First-principles data

PBEsol gives NiCo4Fe4Mn (space group P4mm) (uniaxially strained by -3% along [110]) a volume of 10.5 Å³/atom.

MACE-MPA-0 (machine-learned potential) predicts that Fe2Co5Zn (space group I4/mmm) has a shear modulus (Hill average) of 78.16 GPa, a Young's modulus (Hill average) of 205.7 GPa, an elastic constant C11 of 333.4 GPa, an elastic constant C12 of 74.50 GPa, an elastic constant C13 of 157.9 GPa and an elastic constant C33 of 229.4 GPa.

PBEsol+DMFT gives Al5NiMn4 (space group P4/mmm) a largest lasting moment of a d shell in the paramagnet of 2.265 μB and a largest instantaneous moment of a d shell of 2.764 μB.

LDA predicts that niccolite (nickel arsenide) (under biaxial strain of +2.25% in the (0001) plane) has a lowest optical phonon at the zone centre (negative if imaginary) of 103.2 cm⁻¹.

LDA predicts that IrU (space group P21/c) (uniaxially strained by +4.5% along [010]) has a density of states within about 0.4 eV of the Fermi level of 2.633 states/eV per atom, a spin polarisation near the Fermi level of 33.02 % and a largest spin moment on one atom of 1.140 μB. When unstrained IrU (P21/c) is measured, the ordered moment is 0.6 μB (for U).

SevenNet-0 (machine-learned potential) predicts that Cd3Pb3S2Se4 (space group P3m1) has a formation energy of -0.53 eV/atom.

r2SCAN gives AlAuGeSe4 (space group I-4) a bulk modulus of 41 GPa.

revTPSS gives GaBaBO4 (space group Pnma) (remark: doubtful: it includes the strain energy of another functional's geometry) a formation energy of -2.44 eV/atom.

PBEsol gives Mn3B2 (space group P4/mbm) (at 6 GPa) a computed band gap of 0.00 eV.

rVV10 predicts that C8H9NSe (space group P-1) (under biaxial strain of -0.75% in the (001) plane) has a computed smallest direct gap of 1.930 eV.

HSE06 predicts that CuMoTi6 (space group I4/mmm) has a density of states within about 0.4 eV of the Fermi level of 0.898 states/eV per atom.

r2SCAN-L predicts that Pt4Sr2Si3 (space group I-4m2) (remark: doubtful: the k-mesh, or the interpolation on it, may be too coarse) has a reflectance at 589 nm of 50.38 %, a refractive index at 589 nm of 2.478 and an extinction coefficient at 589 nm of 2.807.

WC predicts that Fe9Pt (space group P-6m2) (on the lattice of Ru9Pt) has a density of states within about 0.2 eV of the Fermi level of 1.446 states/eV per atom, a spin polarisation near the Fermi level of -75.00 % and a largest spin moment on one atom of 2.804 μB.

HSE06 predicts that SnSb2Te4 (space group R-3m) (uniaxially strained by +0.75% along [1-100]) has a computed band gap of 0.48 eV.

r2SCAN predicts that Sn2Mn3 (space group Pnma) (under biaxial strain of -0.75% in the (001) plane) has a net magnetic moment of 1.86 μB/atom.

SG4 gives Ga7N2P2As3 (space group R3m) (remark: doubtful: it includes the strain energy of another functional's geometry) a formation energy of -0.13 eV/atom.